Calculated properties

crystal  space group  system  method  result  experiment
fluorite-type strontium fluoride  -  with r2SCAN cell and atomic positions  G0W0@HSE06  calculated E_gap 11.68 eV  -
tetragonal uranium diarsenide (UAs2)  P4/nmm  -  r2SCAN+rVV10  atomization energy per atom 4.92 eV atom⁻¹  -
wolframite-type magnesium molybdate  -  -  B3LYP  formation energy per atom -2.48 eV atom⁻¹  MgMoO4 (C2/m): formation enthalpy = -329.9 kcal/mol (298 K)
Na5Al3F14  P4/mnc  -  vdW-DF2  cell parameter a 7.113 Å; lattice constant c 10.536 Å  a = 7.02, c = 10.38 Å (K7_5)
cubic HoNiSb  F-43m  -  BEEF-vdW  cell volume per atom 21.5 Å³/atom  volume = 20.46 Å³/atom (diffraction)
cohenite (iron carbide)  -  -  vdW-DF3-opt2  magnetization M 1.31 μB per atom  saturation moment per atom = 1.2 μB (cementite, 291 K, average per Fe atom at 18 C)
delta′-LiAl3  Pm-3m  -  RPBE  bulk modulus B0 62 GPa  -
orthorhombic Ag2I3O11V  Pbca  -  LDA  cell volume per atom 12.9 Å³/atom  -
spinel iron(II) chromite  -  -  MS2  bulk modulus B0 192 GPa  bulk modulus = 203.3 GPa (chromite, spinel, single crystal, 298 K, adiabatic)
ottemannite tin sesquisulfide  -  -  vdW-DF-cx  cell parameter a 8.748 Å; b-axis lattice constant 3.780 Å; lattice constant c 13.875 Å  a = 8.878, b = 3.751, c = 14.02 Å (diffraction, on the paper's own axes)
skutterudite iridium triarsenide  -  -  rev-vdW-DF2  cell parameter a 8.551 Å  a = 8.467 Å
wurtzite aluminum nitride  P6_3mc  -  r2SCAN+rVV10  atomization energy per atom 5.95 eV atom⁻¹  cohesive energy = 5.8 eV per atom (hexagonal, atomization energy from thermochemical data at 298 K)
FeOCl  Pmmn  -  HSEsol  local spin moment on Fe 3.90 Bohr magnetons  -
andradite (Ca3Fe2O12Si3)  -  -  AM05  local spin moment on Fe 3.82 Bohr magnetons  -
tetragonal thallium monosulfide  I4/mcm  -  HSE06  calculated E_gap 1.53 eV  band gap = 0.9 eV
Na  Im-3m  -  B3LYP  cell volume per atom 37.0 Å³/atom  volume = 37.71 Å³/atom (5 K, diffraction)